Simulation summary

TlAlPAs (P3m1), (11-20) surface, 12.3 Å film | DFT-HSE06 | calculated minimum direct band gap: 1.098 eV
KCNS (Pbcm), (010) surface, 6.6 Å film | DFT-PBE | calculated minimum direct band gap: 4.371 eV
InGa₃P₂As₂(010) slab (Cm, no. 8), 10.0 Å film | HSE06@PBE | calculated minimum direct band gap: 1.792 eV
scandium tantalate (ScTaO₄) (Cmmm, no. 65), (100) surface, 6.7 Å film | DFT-r2SCAN | calculated minimum direct band gap: 2.508 eV
GaB₂As₃(100) slab (Imm2, no. 44), 7.2 Å film | DFT-PBE | calculated minimum direct band gap: 0.512 eV
silica (SiO₂) (I4₁/amd, no. 141), (100) surface, 7.0 Å film | HSE06@PBE | calculated minimum direct band gap: 6.566 eV; vs experiment: bulk SiO2 (P42/mnm): optical gap = 8.75 eV (single crystal, 290 K, optical absorption threshold)
zinc-blende GaP (F-43m) | revPBE | calculated minimum direct band gap: 2.244 eV; vs experiment: smallest direct gap = 2.77 eV (E0 transition)
wurtzite InP (P63mc) | HSE06@PBE | calculated minimum direct band gap: 1.149 eV; vs experiment: InP (P63mc): band gap = 1.42 eV (nanostructure, 300 K, photoluminescence)
magnesium oxide (MgO) | WC | calculated minimum direct band gap: 4.362 eV; vs experiment: band gap = 8.0 eV (probably optical gap)
Cs2O (R-3m), (11-20) surface, 10.7 Å film | DFT-PBE | calculated minimum direct band gap: 0.581 eV; vs experiment: bulk Cs2O (R-3m): smallest direct gap = 2.2 eV (powder, 4.2 K, optical absorption)
Mg4ZnO5 (Immm) | PBE+D4+U | calculated minimum direct band gap: 3.890 eV
Te₂GeO₆(010) slab (P2₁/c, no. 14), 10.3 Å film | HSE06@PBE | calculated minimum direct band gap: 3.971 eV
ZrMo2O8 (P-3m1) | HSE06@PBE | calculated minimum direct band gap: 5.021 eV
Mo2SSe3 (P2/m) | HSE06@PBE | calculated minimum direct band gap: 1.555 eV
Pb₄TeSSe₂(110) slab (P4mm, no. 99), 12.3 Å film | DFT-HSE06 | calculated minimum direct band gap: 1.268 eV
InGa₄AlN₆(010) slab (Cm, no. 8), 9.8 Å film | DFT-r2SCAN | calculated minimum direct band gap: 2.100 eV
MgHgZnTe₃(100) slab (Imm2, no. 44), 6.7 Å film | HSE06@PBE | calculated minimum direct band gap: 2.026 eV
GeSiO₄(100) slab (Pmn2₁, no. 31), 8.3 Å film | PBE+D3(BJ) | calculated minimum direct band gap: 1.177 eV
GaAl₂N₃(112̄0) slab (P3m1, no. 156), 9.4 Å film | HSE06@PBE | calculated minimum direct band gap: 3.519 eV; vs experiment: GaAl2N3 (alloy, P63mc): band gap = 4.87 eV (film, optical transmittance and reflectance)
SnGe(001) slab (Pmma, no. 51), 12.5 Å film, hydrogen-capped | DFT-r2SCAN (remark: doubtful: the gap is so narrow that the bands may be crossed or inverted) | calculated minimum direct band gap: 0.041 eV
InAlPSb(112̄0) slab (R3m, no. 160), 4.3 Å film | DFT-PBE | calculated minimum direct band gap: 1.650 eV
rock-salt ZnO (Fm-3m), (001) surface, 6.4 Å film | DFT-PBEsol | calculated minimum direct band gap: 2.222 eV; vs experiment: bulk ZnO (P63mc): band gap = 3.37 eV (300 K)
InGaAlAs₃(112̄0) slab (P3m1, no. 156), 4.1 Å film | HSE06@PBE | calculated minimum direct band gap: 2.455 eV
Al₃PAs₂ (P3m1, no. 156) | HSE03 | calculated minimum direct band gap: 2.797 eV